DFT results

CdZn4SeTe4 (R3m) by HSE06 hybrid DFT => calculated Eg^dir 1.305 eV
MgZnO2 (P4/mmm), -0.5% uniaxial strain along [110] by r2SCANh => calculated Eg^dir 4.568 eV; vs measured: MgZnO2 (alloy, P63mc): band gap 4.5 eV (film)
Tl2ZrCl4IBr (Cm) by vdW-DF3-opt1 => calculated Eg^dir 2.530 eV
Y2Se3 (yttrium selenide) (P-3m1) by HSE12 => calculated Eg^dir 2.552 eV
SiC (Imm2) by DFT-LDA => calculated Eg^dir 1.598 eV; vs measured: SiC (3C, F-43m): smallest direct gap 6.0 eV (298 K)
Na3Ag3Sb2 (sodium silver antimonide) (R-3m) by DFT-LDA => calculated Eg^dir 0.499 eV
Ga2SeTe2 (Imm2), under biaxial strain of +2% in the (001) plane by LC-ωPBE => calculated Eg^dir 6.394 eV; vs measured: unstrained Ga2SeTe2 (defect zincblende, vacancies without long-range order, F-43m): band gap 1.27 eV (optical transmission and reflectance)
CsCdTlF4 (cesium cadmium thallium fluoride) (I4mm), using the CsMgTlF4 cell parameters by HSE06 hybrid DFT => calculated Eg^dir 5.293 eV